{"compound": "ZrTa2Fe3", "space_group": "P4/mmm", "system": "biaxially strained by -1.2% in the (001) plane", "method": "PBEsol", "strain perpendicular to the (001) plane [%]": 1.238}
{"compound": "La7YO12", "space_group": "Pm", "system": "under 6 GPa", "method": "PBE0-1/3", "computed band-gap energy [eV]": 5.11}
{"compound": "MgPd5AlGa", "space_group": "I4mm", "method": "PET-OMat-S (machine-learned potential)", "compression modulus [GPa]": 131}
{"compound": "Cu3SbS4", "space_group": "Amm2", "system": "Ima2 ordered phase", "method": "OFR2", "remark": "doubtful: it includes the strain energy of another functional's geometry", "ΔE vs. P-43m order [meV per atom]": 41.25}
{"compound": "Ga4NP2As", "space_group": "Pmm2", "method": "r²SCAN+SOC", "computed band-gap energy [eV]": 0.56}
{"compound": "CrS2", "space_group": "Fmm2", "method": "RPA@PBEsol", "remark": "doubtful: it includes the strain energy of another functional's geometry", "heat of formation [eV atom⁻¹]": -0.81}
{"compound": "USb2", "space_group": "P4/nmm", "method": "HSE06", "remark": "not the ground state; doubtful: differences from other cells or methods may come from unequal k-meshes, smearings or other settings", "near-E_F spin polarization [%]": 11.74}
{"compound": "YPt3Ge", "space_group": "P4mm", "method": "r2SCAN", "compression modulus [GPa]": 132}
{"compound": "Ga6AsBi5", "space_group": "R3", "method": "PBEsol", "volume [Å^3/atom]": 29.9}
{"compound": "Cd2Ga2O5", "space_group": "R3m", "method": "PET-OMat-S (machine-learned potential)", "volume [Å^3/atom]": 13.2}
{"compound": "Zr4C2PSe", "space_group": "P-6m2", "method": "PBEsol", "minimum optical phonon frequency ω_min at the Γ point (imaginary modes negative) [1/cm]": 108.1}
{"compound": "Sc4SnSe3", "space_group": "Cmmm", "system": "biaxially strained by -2.25% in the (010) plane", "method": "r2SCAN", "remark": "doubtful", "elastic strain energy [meV per atom]": 14.97}
{"compound": "CoMn2NbO6", "space_group": "P1", "method": "PBEsol", "minimum optical phonon frequency ω_min at the Γ point (imaginary modes negative) [1/cm]": 130.2}
{"compound": "Zn3V2O8", "space_group": "R-3m", "system": "(0001) plane strained biaxially by +2%, remaining dimensions unchanged", "method": "RS-DDH", "computed band-gap energy [eV]": 5.21, "lab value": "unstrained Zn3V2O8 (Cmce): band gap 2.96 eV (powder, UV-vis absorption edge with integrating sphere)"}
{"compound": "Zr8Cr", "space_group": "I4/mmm", "method": "r2SCAN", "ρ [g/cm³]": 6.622, "mean nearest-neighbour (NN) spacing [angstrom]": 2.926, "lattice parameter along the a axis [angstrom]": 10.87, "lattice parameter c [angstrom]": 3.316, "average distance from the Zr site to its first coordination shell [angstrom]": 3.191}
{"compound": "ordered Si0.375Ge0.625O2", "space_group": "P1", "system": "under 6 GPa", "method": "HSE06", "computed minimum direct band gap [eV]": 6.294}
{"compound": "C10H8I2N2Pd", "space_group": "C2/c", "method": "HISS+SOC", "computed band-gap energy [eV]": 2.72}
{"compound": "NbSe", "space_group": "Cmcm", "system": "fixed VSe cell", "method": "r2SCAN", "computed band-gap energy [eV]": 0.00}
{"compound": "CoTeBr", "space_group": "P21/m", "method": "SCAN", "hole effective mass m_h* harmonically averaged over directions [m_e]": 1.480}
{"compound": "Sr4ZnCdSi4O2S12", "space_group": "P-4", "system": "+1% uniaxial strain along [100]", "method": "r²SCAN+D3(BJ)-ATM", "hole effective mass m_h* harmonically averaged over directions [m_e]": 1.283, "elastic strain energy [meV per atom]": 0.473, "tension-positive uniaxial stress [GPa]": 0.671}
{"compound": "C3H6Se", "space_group": "P21/c", "method": "HSE06+D3(BJ)", "computed minimum direct band gap [eV]": 4.587}
{"compound": "Ti2TaC", "space_group": "P63/mmc", "system": "under 15 GPa", "method": "r²SCAN+SOC", "volume [Å^3/atom]": 13.3}
{"compound": "TiMnTe4", "space_group": "P-3m1", "system": "biaxially strained by +3% in the (0001) plane", "method": "LDA", "elastic strain energy [meV per atom]": 11.72, "half-trace of the in-plane stress tensor (compression negative) [GPa]": 2.502}
{"compound": "Ti2HfC", "space_group": "P63/mmc", "method": "OFR2", "near-Fermi-level density of states (DOS, window half-width ≈ 0.2 eV) [states/eV per atom]": 0.638}
{"compound": "Be2F3I", "space_group": "Cm", "system": "+0.5% [010] uniaxial strain", "method": "rev-vdW-DF2", "elastic strain energy [meV per atom]": 0.091, "tension-positive uniaxial stress [GPa]": 0.511}
{"compound": "Cs2NiRhS4", "space_group": "P2/c", "system": "-3% [010] uniaxial strain", "method": "r²SCAN+rVV10", "near-Fermi-level density of states (DOS, window half-width ≈ 0.4 eV) [states/eV per atom]": 0.298, "near-E_F spin polarization [%]": 93.08, "largest local magnetic moment (spin contribution) [μB]": 0.961}
{"compound": "Ga3Al3As2Sb4", "space_group": "P3m1", "method": "optPBE-vdW", "computed band-gap energy [eV]": 0.00}
{"compound": "LaTlS2", "space_group": "R-3m", "method": "HISS", "volume [Å^3/atom]": 29.3}
{"compound": "CaFeIrGe2", "space_group": "I-4m2", "system": "biaxially strained by +1.5% in the (100) plane", "method": "vdW-DF2", "magnetic moment [μB/atom]": 0.33}
{"compound": "Sn2PtS3Se3", "space_group": "P3m1", "system": "biaxially strained by -1.6% in the (0001) plane", "method": "SCAN0", "computed band-gap energy [eV]": 2.01}
{"compound": "Sc3Mn2IrSnGe2", "space_group": "Amm2", "system": "+4.5% strain along the [010] axis, no transverse cell relaxation", "method": "PBEsol", "computed band-gap energy [eV]": 0.00}
{"compound": "LuInS3", "space_group": "Cmc21", "method": "MACE-MPA-0+D3(BJ) (machine-learned potential)", "volume [Å^3/atom]": 24.6}